PbSi3C2Ge2 (P3m1) by DFT (LDA) → formation energy 0.2 eV/atom
hexagonal MoP by SevenNet-0 (machine-learned potential) (remark: without LO-TO splitting) → highest zone-center phonon 328 cm-1 [measured: highest zone-centre phonon = 409 cm⁻¹ (single crystal, Raman at room temperature)]
SrAl2HfO6 (Imm2) by DFT-PBE → electron effective mass 1.20 m_e
tetragonal FePdNi$_6$ (P4/mmm, #123) by PET-OMat-S (machine-learned potential) → volume 11 Å³/atom
trigonal SnPI (P3m1, #156) by DFT (LDA) → density of states within about 0.2 eV of the Fermi level 0.234 states/eV per atom, mean Fermi velocity 4.414 10⁵ m/s
orthorhombic RuNbO$_4$ (Cmmm, #65) by DFT-PBE → density of states within about 0.2 eV of the Fermi level 0.567 states/eV per atom, spin polarisation near the Fermi level -44.87 %, shear modulus (Hill average) 78.76 GPa, Young's modulus (Hill average) 211.9 GPa, largest spin moment on one atom 0.623 μB, Poisson's ratio (Hill average) 0.345
LiMgPdSn-type CrFeCoGa by DFT-PBEsol (remark: doubtful) → density 8.139 g/cm³, mean distance to the nearest neighbour 2.502 Å, lattice constant a 5.779 Å, mean distance from the Ga site to its 8 nearest neighbours 2.502 Å [measured: a = 5.79 Å (polycrystal, 295 K, X-ray diffraction)]
Sc$_2$SeTe$_2$, two-dimensional structure, +1% in-plane uniaxial strain perpendicular to the shortest lattice vector by optB88-vdW (remark: doubtful) → ionization potential 5.2 eV
orthorhombic IrCo$_2$ (Immm, #71), (010) biaxial strain, ε = +4.5% by DFT-PBE → lattice constant a 2.745 Å, lattice constant b 3.422 Å, lattice constant c 7.997 Å, density 13.71 g/cm³, mean distance to the nearest neighbour 2.539 Å, shortest distance from Co to its first shell of neighbours 2.510 Å
trigonal SnO$_2$ (P3$_2$21, #154) by mBJ → calculated band gap 3.6 eV [measured: SnO2 (rutile, P42/mnm): band gap = 3.7 eV (0 K)]
orthorhombic AlB$_5$P$_6$ (Amm2, #38) by PBE+D3(BJ) → lattice constant a 6.831 Å, lattice constant b 3.280 Å, lattice constant c 17.50 Å, density 2.261 g/cm³, mean distance to the nearest neighbour 1.882 Å
monoclinic Ga$_2$Al$_4$As$_3$Sb$_3$ (Cm, #8), applied [100]–[010] shear of +4.5% by DFT-r2SCAN → calculated band gap 0.7 eV
monoclinic GeSi$_2$N$_4$ (P2$_1$/m, #11), (001) biaxial strain, ε = -0.8% by DFT-PBE → calculated band gap 3.5 eV
Ge$_5$SiP$_6$, two-dimensional structure, biaxially strained in plane by +2.4% by PET-OMAD-S (machine-learned potential) → energy relative to the unstrained cell 10.06 meV/atom, mean in-plane stress, positive in tension 2.050 N/m
orthorhombic Zr$_2$GaBi (Amm2, #38) by DFT-PBE → density of states within about 0.2 eV of the Fermi level 0.364 states/eV per atom, mean Fermi velocity 3.631 10⁵ m/s
orthorhombic AgThCuS$_3$ (Cmcm, #63) by optB86b-vdW → calculated smallest direct gap 1.652 eV